DFT results

Compound & Space group & Case & Theory & Remark & Result & expt. \\
\hline
orthorhombic Ag$_{2}$BaO$_{3}$SeSi & Cmm2 & +2% equibiaxial strain in (100) & DFT (r2SCAN) & doubtful & hole conductivity effective mass (directional harmonic mean) 1.250 m_0 & - \\
monoclinic FeS$_{6}$V$_{2}$ & C2/m & under uniaxial strain of -1% in the [010] direction & r2SCAN+D3(BJ) & - & longest V bond length in the first coordination shell 2.482 Å; strain averaged over the two transverse directions 0.212 % & - \\
orthorhombic Fe$_{3}$Ni$_{7}$PdPt & Pmm2 & - & DFT (r2SCAN) & - & volume per atom 11.7 A^3/atom & - \\
orthorhombic CF$_{3}$I & Cmc2$_{1}$ & - & HSE06+D3 & - & volume per atom 21.5 A^3/atom & - \\
trigonal AsB$_{2}$Sb & P3m1 & - & GLLB-SC & - & computed energy band gap 0.89 eV & - \\
Ta2Cu3 & I4/mmm & - & DFT (r2SCAN) & - & formation energy per atom 0.13 eV atom⁻¹ & - \\
SrPdAl & P-62m & - & DFT (PBEsol) & - & incompressibility 65 GPa & - \\
Pb4Cd2O4BrCl3 & P1 & +1.5% biaxial strain in the (010) plane & DFT (LDA) & - & average electron effective mass 0.45 m_0 & - \\
monoclinic Ag$_{2}$GeO$_{3}$ & Cc & - & DFT (PBEsol) & - & computed energy band gap 0.64 eV & Ag2GeO3 (phase not stated): band gap = 1.8 eV \\
monoclinic Hg$_{2}$KPb$_{2}$Rb$_{3}$ & Pm & - & DFT (PBEsol) & - & incompressibility 12 GPa & - \\
CO$_{2}$ phase III & - & - & HSE06+D3 & doubtful: two programs disagree under rVV10 & volume per atom 15.2 A^3/atom & CO2 (Pa-3): volume = 14.82 Å³/atom (150 K, diffraction) \\
tetragonal InO & P4$_{1}$2$_{1}$2 & - & DFT (PBEsol) & - & volume per atom 21.9 A^3/atom & - \\